HfTi₃Si₈ [C222, no. 21], (001) in-plane biaxial strain of -1% / DFT-PBEsol / near-Fermi-level density of states (DOS, window half-width ≈ 0.4 eV): 0.325 states/eV per atom
β-tin Ge [I41/amd] / DFT (r2SCAN) / average volume per atom: 18.6 A^3/atom; vs experimental value: Ge (Fd-3m): volume 22.63 Å³/atom (298 K, diffraction)
NbPtS₄ [P2/m, no. 10] / PBE+D3(BJ) / DOS(E_F): 0.668 states/eV per atom
SrNiOTe [Cmcm, no. 63], at p = 2 GPa / DFT-PBEsol / average volume per atom: 19.8 A^3/atom
fluorite-type CoSi2 [Fm-3m], -1% biaxial strain in the (001) plane / SevenNet-0 (machine-learned potential) / average volume per atom: 12.8 A^3/atom; vs experimental value: unstrained CoSi2 (Fm-3m): volume 12.87 Å³/atom (diffraction)
InNO₄ [P3₂21, no. 154] / HSE06@PBE / calculated direct gap E_g,dir: 3.735 eV
SrCaZr₂O₆ [Cmmm, no. 65] / DFT (LDA) / calculated E_gap: 3.16 eV
Mg₂TiMnO₆ [P4/mmm, no. 123] / WC (remark: not the ground state; doubtful: it includes the strain energy of another functional's geometry) / formation energy per atom: -2.40 eV per atom
Nb₄GeC₃ [P-43m, no. 215] / DFT (LDA) / formation energy per atom: 0.21 eV per atom
SnGeSi2O8 [Immm], at 6 GPa / HSE06@PBE / calculated direct gap E_g,dir: 4.728 eV
SnSi3Ge4 [P-43m], +1% biaxial strain in the (001) plane / GFN1-xTB (tight binding) (remark: without LO-TO splitting) / highest-frequency Γ mode without LO–TO splitting: 328 cm^-1
YGaAlN₃ [P2₁, no. 4], +2.4% [010] uniaxial strain / HSE06@PBE / calculated E_gap: 3.96 eV
Cd₄Se₃Te [P3m1, no. 156] / DFT-PBEsol / unit-cell edge length a: 4.366 Å / unit-cell parameter c: 14.26 Å / ρ: 5.744 g/cm³ / average distance from each atom to its closest neighbor: 2.650 Å
CdCuO₂ [P2₁/m, no. 11] / DFT-PBEsol / average volume per atom: 12.8 A^3/atom
InGaAl₂O₆ [R3, no. 146], (0001) in-plane biaxial strain of +2.4% / WC / hole conductivity effective mass (directional harmonic mean): 1.633 m0
GaAlO₃ [R-3, no. 148] / hybrid DFT (HSE06) / calculated direct gap E_g,dir: 6.075 eV; vs experimental value: GaAlO3 (alloy, R-3c): band gap 6.45 eV (film, XPS energy-loss onset)
BaB2ZrO6 [R-3], +2% biaxial strain in the (0001) plane / DFT-PBEsol / total energy per atom referenced to zero strain: 6.739 meV/atom / average in-plane stress (tensile positive): 4.375 GPa
Ga₅As₂Sb₃ [R3m, no. 160], (0001) in-plane biaxial strain of -1% / DFT-PBEsol / unit-cell edge length a: 4.161 Å / unit-cell parameter c: 51.62 Å / ρ: 5.558 g/cm³ / average distance from each atom to its closest neighbor: 2.528 Å / shortest bond length from Sb to its first coordination sphere: 2.588 Å / longest Sb–neighbour distance in the first coordination sphere: 2.654 Å
B₃As₃N₈ [Pm, no. 6] / PET-OMat-S+D3(BJ) (machine-learned potential) / average volume per atom: 9.8 A^3/atom
RhAl [Pm-3m, no. 221], same cell size and shape as RhIn / DFT-PBEsol / average distance from each atom to its closest neighbor: 2.763 Å / mean bond length between the Al site and its 8 nearest neighbours: 2.763 Å
ZnSiN2 [Ima2] / DFT (r2SCAN) (remark: doubtful) / near-Fermi-level density of states (DOS, window half-width ≈ 0.2 eV): 0.023 states/eV per atom
LaFe₃Si₂ [P6/mmm, no. 191] / PET-OMat-S (machine-learned potential) (remark: not the ground state) / G_Hill: 57.61 GPa / modulus of elasticity (Hill average): 148.6 GPa / second-order elastic constant C11: 174.2 GPa / second-order elastic constant C12: 82.88 GPa / second-order elastic constant C13: 92.32 GPa / second-order elastic constant C33: 176.8 GPa
CsBr [Pm-3m], on the lattice of CsCl / GW (G₀W₀@PBE) / calculated E_gap: 6.69 eV; vs experimental value: unstrained CsBr (Pm-3m): band gap 7.3 eV
GeZrO₃ [Pm-3m, no. 221], same cell size and shape as SnZrO₃ / PBE0 / calculated E_gap: 3.14 eV